Calculations on a sheet of TiSn3S7Se (space group Cm) (2 layers) with DFT-LDA (remark: doubtful) yield an electron affinity χ of 6.25 eV.

With PBE+D3(BJ), we obtain for a sheet of BiSbTe3 (space group R3m) (3 layers) (remark: doubtful) an electron affinity χ of 4.45 eV.

With PBE+D3, we obtain for a two-dimensional crystal of 4H-SnS2 (space group P6_3mc) (layer count 3) an electron affinity χ of 5.37 eV. Experiment gives SnS2 (P-3m1) an electron affinity of 4.16 eV (single crystal, 300 K, slight surface contamination, possible band bending, XPS and IPES).

With PBE0@PBE, we obtain for a sheet of BiSbSeTe2 (space group R3m) (1 layer) (remark: doubtful) an electron affinity χ of 3.67 eV.

With LAK, we obtain for Ga1 La1 O4 Sr1(100) (space group I4mm) (d_slab = 5.8 Å) an electron affinity χ of 1.73 eV.

With DFT (PBE), we obtain for a sheet of WMoS4 (space group Pm) (1 layer) an electron affinity χ of 4.01 eV.

With DFT-LDA, we obtain for a two-dimensional crystal of Ge2 S1 Se1 (space group P2_1/m) (layer count 2) an electron affinity χ of 3.74 eV.

With MS2, we obtain for a sheet of AlB3N4 an electron affinity χ of 1.33 eV.

Calculations on O4 Si1 Sn1(100) (space group Pmn2_1) (d_slab = 8.9 Å) with r2SCAN meta-GGA yield an electron affinity χ of 5.61 eV.

Calculations on Hf1 O4 Ti1(100) (space group Pmn2_1) (d_slab = 7.8 Å) with HSE06 hybrid DFT yield an electron affinity χ of 2.91 eV.

With PBE0@PBE, we obtain for the (110) surface of zinc-blende SiGe (space group F-43m) (3.9 Å film, hydrogen-capped) an electron affinity χ of 2.17 eV.

Calculations on a two-dimensional crystal of Cu1 In1 P2 Se6 (space group P-31c) (1L) with PBEsol+D3(BJ) yield an electron affinity χ of 4.38 eV.

Calculations on a two-dimensional crystal of Bi1 S2 Sb3 Te4 with DFT (PBEsol) yield an electron affinity χ of 4.35 eV.

Calculations on chalcopyrite AgInTe2(110) (d_slab = 9.3 Å) with HSE06@PBE yield an electron affinity χ of 4.02 eV.

Calculations on Hg1 Te1(110) (space group F-43m) (d_slab = 4.7 Å) with DFT-LDA yield an electron affinity χ of 3.43 eV. In experiments on Hg1 Te1 (F-43m), the electron affinity is 5.5 eV.

Calculations on Ga1 O3 Sc1(11-20) (space group R3c) (d_slab = 5.2 Å) with DFT (PBEsol) yield an electron affinity χ of 3.65 eV.

Calculations on a two-dimensional crystal of 1T-HfS2 (space group P-3m1) (layer count 4) with PBE+D3(BJ) yield an electron affinity χ of 5.25 eV.

Calculations on Al2 N1 P1(11-20) (space group P3m1) (d_slab = 5.2 Å) with revPBE yield an electron affinity χ of 3.80 eV.

Calculations on a two-dimensional crystal of Cd2 Cl3 I5 Mg2 with DFT (PBEsol) yield an electron affinity χ of 4.01 eV.

Calculations on a two-dimensional crystal of Pt1 S3 Se3 Sn2 (space group Cm) (layer count 2) with rVV10 (remark: doubtful) yield an electron affinity χ of 4.99 eV.

Calculations on In2 P1 Sb1(11-20) (space group P3m1) (d_slab = 8.7 Å) with DFT (PBE) yield an electron affinity χ of 3.83 eV.

Calculations on a sheet of Sb2SeTe2 (space group R3m) (1 layer) with HSEsol (remark: doubtful) yield an electron affinity χ of 4.05 eV.

With HSE06@PBE, we obtain for a two-dimensional crystal of 2H-WS2 (layer count 3) an electron affinity χ of 3.67 eV. In the lab, WS2 (R3m) shows an electron affinity of 3.62 eV (film, 1 layer, inverse photoemission with UPS).

With TPSS, we obtain for Na1 P1 Sn1(11-20) (space group P6_3mc) (d_slab = 3.9 Å) an electron affinity χ of 2.92 eV.